First-principles data

crystal  symmetry  system  functional  remark  result  observed
alpha-gallium orthophosphate  -  +1.2% isotropic strain within the (0001) plane  DFT-LDA  -  computed Eg (direct) 4.757 eV  unstrained GaPO4 (P3121): band gap = 7.1 eV
AgAlTe2  I-42d  -  DFT-LDA  -  unit-cell parameter a 6.206 Å; c 12.03 Å; density 5.591 g/cm^3; mean NN distance 2.636 Å; shortest Ag–neighbor distance in the first coordination shell 2.711 Å; largest Ag–ligand distance in the first coordination shell 2.711 Å  a = 6.309, c = 11.85 Å (chalcopyrite, 298 K)
NaAuBr2  R-3m  -  AM05  -  computed bandgap 0.8 eV  -
PbTiBa2O6  P4mm  -  PBEsol+U  doubtful  mh* (harmonic average over directions) 1.153 mₑ  -
Fe11TiYC  Imm2  -  GGA-PBE  -  formation enthalpy -0.1 eV atom⁻¹  -
Mn4CoHgO8  F-43m  -  r2SCAN meta-GGA  -  highest spin moment of any atom 3.880 μ_B  -
SnHfS2Se2  P3m1  -  GGA-PBE  doubtful: it includes the strain energy of another functional's geometry  formation enthalpy -0.9 eV atom⁻¹  -
Fe3SnGe2  P-6m2  treated as non-magnetic  GGA-PBE  doubtful  near-Fermi-level density of states (DOS, window half-width ≈ 0.4 eV) 1.674 states/eV per atom  -
beta-trisilicon tetranitride  -  +1.2% isotropic strain within the (0001) plane  HSE06 hybrid DFT  -  computed bandgap 5.9 eV  unstrained Si3N4 (amorphous): band gap = 5.0 eV (298 K)
InCr3Ga2O9  Cmcm  -  PBE+U  -  formation enthalpy -2.0 eV atom⁻¹  -
L10 NiFe  -  at a pressure of 1.5 GPa  r2SCAN meta-GGA  -  near-Fermi-level density of states (DOS, window half-width ≈ 0.2 eV) 0.619 states/eV per atom; mean Fermi speed 4.957 10⁵ m/s; spin polarisation in the vicinity of the Fermi level -52.17 %; highest spin moment of any atom 2.944 μ_B  Fe0.5Ni0.5 (alloy, Fm-3m) at ambient pressure: ordered moment = 2.6 μB (for Fe, neutron diffraction and magnetometry)
GaLu3O6  R3  -  MACE-MPA-0+D3(BJ) (machine-learned potential)  -  C44 73.33 GPa; polycrystalline Poisson's ratio ν (Hill average) 0.312; isotropic aggregate VP 5.263 km s⁻¹; polycrystalline transverse sound velocity 2.749 km s⁻¹; ΘD (elastic) 395.4 K  -
Sn3S2Se4  C2/m  C2/m configuration, 33% heteroatomic pairs  HSE06@PBE  -  computed Eg (direct) 1.492 eV  -
rock-salt barium sulphide  -  -  HSE06@PBE  -  computed bandgap 3.1 eV  band gap = 3.78 eV
TiW2HfSi8  Amm2  in the unit cell of HfZr2TiSi8  GGA-PBEsol  -  near-Fermi-level density of states (DOS, window half-width ≈ 0.4 eV) 0.514 states/eV per atom  -
ScAuF4  Cmmm  -  r2SCAN+D3(BJ)  -  formation enthalpy -2.8 eV atom⁻¹  -
Mg2RbAsSe  I-4m2  -0.5% isotropic strain within the (001) plane  GGA-PBEsol  -  lowest ω_opt(Γ) (< 0 if imaginary) 29.94 cm^-1  -
TaWMoS6  P3m1  -1.5% biaxial strain in the (0001) plane  vdW-DF-cx  -  near-Fermi-level density of states (DOS, window half-width ≈ 0.2 eV) 0.261 states/eV per atom  -
W2Ta  Fmmm  +2.4% isotropic strain within the (001) plane  GGA-PBE  -  lowest ω_opt(Γ) (< 0 if imaginary) 121.3 cm^-1  -
TiEuO2S  P4/mmm  -  GGA-PBEsol  -  formation enthalpy -2.6 eV atom⁻¹  -
LiBSiO4  I-4  in the unit cell of LiBGeO4  HSE06@PBE  -  computed Eg (direct) 8.264 eV  -
BiCd2Cl  R3m  -  PET-OMat-S (machine-learned potential)  without LO-TO splitting  highest optical phonon frequency at Γ 144 cm^-1  -
TaSe2  -  sheet  GGA-PBE  -  WF 5.4 eV  -
MoW3C4  Amm2  -  GGA-PBE  -  near-Fermi-level density of states (DOS, window half-width ≈ 0.2 eV) 0.168 states/eV per atom  -
HfMg4SiO8  F-43m  -  PBE0+D3(BJ)-ATM  -  computed Eg (direct) 6.944 eV  -
B2 AuTi  Pm-3m  -  r2SCAN meta-GGA  -  near-Fermi-level density of states (DOS, window half-width ≈ 0.2 eV) 0.755 states/eV per atom; mean Fermi speed 3.633 10⁵ m/s; spin polarisation in the vicinity of the Fermi level 16.68 %; highest spin moment of any atom 0.821 μ_B  AuTi (orthorhombic Pmma): ordered moment = 0.15 μB (for Ti, neutron diffraction)
dhcp Al  P63/mmc  started as P63/mmc  GGA-PBEsol  -  bulk modulus B 82 GPa  Al (Fm-3m): bulk modulus = 75 GPa (293 K)
TiCu2Ag  F-43m  -  DFT-LDA  -  volume 14 Å3/atom  -
Ba3Sc2O6  I4/mmm  -  r2SCAN meta-GGA  -  volume 17 Å3/atom  -
Ga2In2N3As  Pm  ε_[100] = -0.75%, uniaxial  GGA-PBE  -  computed bandgap 0.0 eV  -
AlGa3P3As  R3m  -4.5% (11-20) biaxial strain, out-of-plane dimension fixed  PET-OMat-S+D3(BJ) (machine-learned potential)  -  E_strain 55.82 meV atom⁻¹; mean in-plane stress (negative in compression) -10.39 GPa  -
rutile (titania)  -  ε_[100] = -2%, uniaxial  GW (G0W0 from PBEsol)  -  computed Eg (direct) 3.404 eV  unstrained TiO2 (rutile, P42/mnm): smallest direct gap = 3.2 eV